{"formula": "RbScO2", "sg": "P63/mmc", "case": "at 6 GPa", "xc": "rev-vdW-DF2", "average volume per atom [Å3/atom]": 13.9, "experimental value": "RbScO2 (P63/mmc) at ambient pressure: volume = 14.63 Å³/atom (diffraction)"}
{"formula": "AlSc₂N₃", "sg": "I4/mmm", "case": "uniaxial strain ∥ [001]: +0.75%", "xc": "vdW-DF-C09", "total energy per atom referenced to zero strain [meV per atom]": 0.676, "uniaxial tensile stress (negative in compression) [GPa]": 2.655}
{"formula": "In5As3Sb2", "sg": "R3m", "xc": "HISS", "calculated band gap [eV]": 0.00, "experimental value": "InAs0.6Sb0.4 (random alloy without CuPt ordering, F-43m): band gap = 0.12 eV (film, 13 K, photoluminescence)"}
{"formula": "ordered CdGe₀.₅Si₀.₅Sb₂", "sg": "I4̄", "xc": "PET-MAD-S 1.6 (machine-learned potential)", "formation energy per atom [eV/atom]": -0.01}